r²SCAN+D4 predicts that dysprosium orthovanadate (DyVO$_{4}$) [I4$_{1}$/amd] (remark: 4f levels left out) has a computed E$_{g}$ (direct) of 3.35 eV. Experiment gives it a band gap of 3.65 eV (powder, diffuse reflectance). DFT (PBEsol) gives palladium(II) iodate (Pd(IO$_{3}$)$_{2}$) [Pbca] a computed E$_{g}$ (direct) of 1.11 eV. vdW-DF-cx gives aluminium arsenide (AlAs) a computed E$_{g}$ (direct) of 1.99 eV. When it is measured, the smallest direct gap is 2.95 eV (cubic). CAM-B3LYP predicts that aluminium nitride (AlN) (single point on the r2SCAN geometry) has a computed E$_{g}$ (direct) of 8.97 eV. When it is measured, the band gap is 6.2 eV (adamantine, 300 K). rVV10 predicts that tungsten(IV) chloride (WCl$_{4}$) [C2/m] has a computed E$_{g}$ (direct) of 0.21 eV. r²SCAN0 gives rhombohedral SbI3 [R-3] a computed E$_{g}$ (direct) of 3.87 eV. When SbI3 (R-3) is measured, the band gap is 2.2 eV. QSGW with the vertex gives alpha-beryllium monoxide (single point on the r2SCAN geometry) a computed E$_{g}$ (direct) of 11.61 eV. When BeO (P63mc) is measured, the band gap is 10.63 eV (wurtzite, 77 K, direct). HSE06+D3 gives bismuth tungsten oxide (Bi$_{2}$WO$_{6}$) [Pca2$_{1}$] a computed E$_{g}$ (direct) of 3.33 eV. HSEsol gives iron(II) sulphate (FeSO$_{4}$) [Pnma] a computed E$_{g}$ (direct) of 3.82 eV. HLE17 gives forsterite (Mg2SiO4) [Pnma] (on the r2SCAN structure) a computed E$_{g}$ (direct) of 6.13 eV. Experiment gives it a band gap of 8.7 eV (forsterite, 300 K, normal-incidence specular reflectance). HSEsol predicts that dwornikite (NiSO$_{4}$·H$_{2}$O) has a computed E$_{g}$ (direct) of 5.59 eV. an optimally tuned hybrid with spin-orbit coupling gives claudetite I (arsenious oxide) (structure from r2SCAN with the rVV10 vdW correction) a computed E$_{g}$ (direct) of 6.02 eV. When it is measured, the band gap is 4.0 eV (monoclinic).